[DFT-LDA] Pd3Ge in Fm-3m: atomic volume = 14 Å^3/atom
[DFT (PBEsol)] SrY4S5 in R-3m: atomic volume = 21 Å^3/atom
[DFT (PBEsol)] Cr2MoVN4 in P3m1, P3m1 order with 9% unlike pairs: atomic volume = 9 Å^3/atom
[PET-OMat-S (machine-learned potential)] Hf6ZrTiN2 in I4/mmm: atomic volume = 18 Å^3/atom
[MACE-MPA-0 (machine-learned potential)] Ta5Mo in Cmmm: atomic volume = 18 Å^3/atom
[PET-OMat-S (machine-learned potential)] HfTi3Mo2Ge4 in Amm2: atomic volume = 16 Å^3/atom
[rev-vdW-DF2] Mo2VS4Se2 in P3m1: atomic volume = 19 Å^3/atom
[MACE-MPA-0 (machine-learned potential)] Gd2Rh3Al in R-3m, at 2.5 GPa: atomic volume = 18 Å^3/atom
[SevenNet-0 (machine-learned potential)] LuInSe2 in R-3m: atomic volume = 28 Å^3/atom
[EAM (force field)] Co2Pt5Ni5 in C2/m: atomic volume = 12 Å^3/atom
[r2SCAN meta-GGA] PdCuSn4 in P4/mmm: atomic volume = 22 Å^3/atom
[r2SCAN meta-GGA] Cd4MnS4Se in I-4, spins alternating (001) planes: atomic volume = 25 Å^3/atom
[DFT (PBEsol)] Mg2Y3Tl in P-3m1: atomic volume = 26 Å^3/atom
[PET-OMAD-S (machine-learned potential)] L12 Pd3Sn in Pm-3m, +1.5% biaxial strain in the (111) plane: atomic volume = 16 Å^3/atom; vs lab value: unstrained Pd3Sn (Pm-3m): volume = 15.61 Å³/atom (diffraction)
[r2SCAN meta-GGA] MoNi3 in P6_3/mmc: atomic volume = 12 Å^3/atom; vs lab value: MoNi3 (Pmmn): volume = 11.90 Å³/atom (diffraction)
[DFT (PBEsol)] Zr2SC MAX phase in P63/mmc: atomic volume = 15 Å^3/atom; vs lab value: volume = 15.12 Å³/atom (diffraction)
[SevenNet-0 (machine-learned potential)] Fe5Co2Ge in I4/mmm: atomic volume = 11 Å^3/atom
[MACE-MPA-0 (machine-learned potential)] Ag3Rh3Ir6Al4 in Cm: atomic volume = 15 Å^3/atom
[DFT (PBEsol)] manganese dicyanamide (MnC4N6) in P4_2/mnm (remark: not the ground state): atomic volume = 16 Å^3/atom; vs lab value: MnC4N6 (Pnnm): volume = 15.41 Å³/atom (diffraction)
[DFT-LDA] monoclinic benzene (C6H6) in P2_1/c, at 1 GPa: atomic volume = 8 Å^3/atom; vs lab value: C6H6 (P21/c) at ambient pressure: volume = 8.51 Å³/atom (296 K, diffraction)
[MACE-MPA-0 (machine-learned potential)] BaZrPbO5 in C2/c: atomic volume = 17 Å^3/atom
[DFT (PBEsol)] Nb2AlN in P6_3/mmc, -2.4% biaxial strain in the (10-10) plane: atomic volume = 13 Å^3/atom
[PET-OMAD-S (machine-learned potential)] Rh2Pt5 in C2/m, -1% uniaxial strain along [100]: atomic volume = 15 Å^3/atom
[r2SCAN meta-GGA] Cu3Au-type HfPt3: atomic volume = 16 Å^3/atom; vs lab value: HfPt3 (P63/mmc): volume = 15.83 Å³/atom (diffraction)
[MACE-MPA-0 (machine-learned potential)] BaPbNCl in Pmm2, at 1.5 GPa: atomic volume = 28 Å^3/atom
[vdW-DF2] Ga4GeSb2Se in I-42m: atomic volume = 30 Å^3/atom
[rVV10] C6H4ClN3 in P-1, at 0.5 GPa: atomic volume = 10 Å^3/atom; vs lab value: C6H4ClN3 (P-1) at ambient pressure: volume = 10.63 Å³/atom (100 K, diffraction)
[DFT-LDA] Sr2CuO2Cl2 in I4/mmm, +2% uniaxial strain along [110]: atomic volume = 17 Å^3/atom; vs lab value: unstrained Sr2CuO2Cl2 (I4/mmm): volume = 17.63 Å³/atom (diffraction)
[r2SCAN meta-GGA] GaB5N3P3 in Cm: atomic volume = 10 Å^3/atom
[PET-OMat-S (machine-learned potential)] Lu2CoCuO6 in R-3: atomic volume = 11 Å^3/atom
[DFT (PBEsol)] LaMnIn5 in P4/mmm: atomic volume = 24 Å^3/atom
[HSE06 hybrid DFT] AlMo in I4_1/amd: atomic volume = 15 Å^3/atom